PBEsol+D3(BJ) run on tetragonal Ag1 Ga1 Hg2 Te4 (I-42m, #121), -1.5% isotropic strain within the (001) plane finished: volume = 31.2 Å³ per atom
PBEsol run on WC-type vanadium monocarbide finished: volume = 9.1 Å³ per atom [experiment: VC (Fm-3m): volume = 9.14 Å³/atom (diffraction)]
HSE06 run on orthorhombic tungsten(VI) oxide (Pbcn, #60) finished: volume = 13.8 Å³ per atom [experiment: WO3 (P21/c): volume = 13.24 Å³/atom (diffraction)]
PBEsol run on rhombohedral In4 N1 P1 Sb2 (R3m, #160) finished: volume = 27.0 Å³ per atom
r²SCAN run on orthorhombic copper germanium telluride (Imm2, #44), at a pressure of 2 GPa finished: volume = 25.9 Å³ per atom
PET-MAD-S 1.6 (machine-learned potential) run on LaSO (Cmce) finished: volume = 19.4 Å³ per atom [experiment: volume = 19.43 Å³/atom (diffraction)]
SevenNet-l3i5 (machine-learned potential) run on orthorhombic Ge4 Nb3 Ru4 (Immm, #71) (remark: doubtful: it relaxed to a cell whose proportions differ from the given one's by over 8%) finished: volume = 15.8 Å³ per atom
r²SCAN run on tetragonal Ag2 Mg1 Se4 Zr1 (I-4, #82), +1.2% isotropic strain within the (001) plane finished: volume = 27.6 Å³ per atom
r²SCAN run on LaY5As6 (C2/m), +2% biaxial strain in the (010) plane finished: volume = 26.3 Å³ per atom
CHGNet 0.3.0 (machine-learned potential) run on trigonal Ba3 Bi2 Mn1 O9 (P-3m1, #164) finished: volume = 15.7 Å³ per atom
MACE-MPA-0 (machine-learned potential) run on hexagonal Ni1 Sb1 U1 (P6_3/mmc, #194) finished: volume = 19.3 Å³ per atom
r²SCAN run on rhombohedral As4 Ga3 In2 Sb1 (R3m, #160) finished: volume = 26.3 Å³ per atom